RuTe2 (Pa-3): theory against experiment

Lattice constant a
- measured: 6.36 Å (C2 (pyrite type))
- measured: 6.39 Å (pyrite)
- measured: 6.37 Å (C2 (pyrite type), diffraction)
- calculated, DFT-PBE: 6.461 Å
- calculated, DFT (r2SCAN): 6.44 Å
- calculated, DFT-PBEsol: 6.376 Å

Formation energy
- measured: -179 kJ/mol, or -0.618 eV/atom (formation enthalpy, pyrite type, 298 K)
- measured: -121.1 kJ/mol, or -0.4184 eV/atom (formation enthalpy, powder, 298.15 K, Knudsen effusion mass spectrometry at 860-1030 K)
- calculated, optB86b-vdW: -0.307 eV/atom
- calculated, DFT (r2SCAN): -0.387 eV/atom
- calculated, PET-OMAD-S (machine-learned potential): -0.318 eV/atom
- calculated, DFT-PBE: -0.305 eV/atom
- calculated, the RPA on formation and cohesion (on PBEsol's orbitals): -0.41 eV/atom
- calculated, BEEF-vdW: -0.274 eV/atom
- calculated, DFT-PBEsol: -0.357 eV/atom
- calculated, r2SCAN+rVV10: -0.411 eV/atom
- calculated, PET-OMat-S (machine-learned potential): -0.32 eV/atom
- calculated, SevenNet-l3i5 (machine-learned potential): -0.349 eV/atom

Highest zone-center phonon (calculated without LO-TO splitting)
- measured: 247 cm⁻¹ (single crystal, 80 K, far-infrared reflectance peak)
- calculated, PET-OMAD-S (machine-learned potential): 224.1 cm⁻¹
- calculated, PET-OMat-S (machine-learned potential): 219.1 cm⁻¹
- calculated, SevenNet-l3i5 (machine-learned potential): 191.4 cm⁻¹
- calculated, AM05: 237 cm⁻¹
- calculated, DFT-PBEsol: 234.9 cm⁻¹
- calculated, DFT (LDA): 237.6 cm⁻¹
- calculated, DFT-PBE: 219.3 cm⁻¹
- calculated, DFT (r2SCAN): 229 cm⁻¹
- calculated, optB88-vdW: 219.6 cm⁻¹

Band gap
- measured: 0.39 eV (single crystal, optical absorption)
- calculated, DFT-PBEsol: 0.00 eV
- calculated, DFT-PBE: 0.09 eV
- calculated, EV93: 0.24 eV
- calculated, HSEsol: 0.71 eV
- calculated, WC: 0.00 eV
- calculated, DFT (LDA): 0.00 eV
- calculated, hybrid DFT (HSE06): 0.74 eV
- calculated, BEEF-vdW: 0.20 eV
- calculated, optB86b-vdW: 0.00 eV
- calculated, DFT (r2SCAN): 0.30 eV
- calculated, r2SCAN+rVV10: 0.25 eV
- calculated, AM05: 0.00 eV
- calculated, revPBE: 0.00 eV
- calculated, MS2: 0.19 eV

Volume
- measured: 21.75 Å³/atom (diffraction)
- calculated, optB88-vdW: 22.77 Å³/atom
- calculated, PET-MAD-S 1.6 (machine-learned potential): 22.28 Å³/atom
- calculated, optB86b-vdW: 22.21 Å³/atom
- calculated, BEEF-vdW: 22.91 Å³/atom
- calculated, MS2: 21.66 Å³/atom
- calculated, AM05: 21.97 Å³/atom
- calculated, revPBE: 23.01 Å³/atom
- calculated, PET-OMat-S (machine-learned potential): 22.4 Å³/atom
- calculated, DFT (LDA): 21.33 Å³/atom
- calculated, DFT-PBEsol: 21.6 Å³/atom
- calculated, SevenNet-0 (machine-learned potential): 22.56 Å³/atom
- calculated, DFT-PBE: 22.48 Å³/atom
- calculated, r2SCAN+rVV10: 22.02 Å³/atom
- calculated, DFT (r2SCAN): 22.27 Å³/atom

Density
- measured: 9.066 g/cm³ (pyrite)
- calculated, DFT-PBEsol: 9.128 g/cm³
- calculated, optB86b-vdW: 8.88 g/cm³
- calculated, DFT (r2SCAN): 8.85 g/cm³
- calculated, DFT-PBE: 8.76 g/cm³
- calculated, r2SCAN+rVV10: 8.96 g/cm³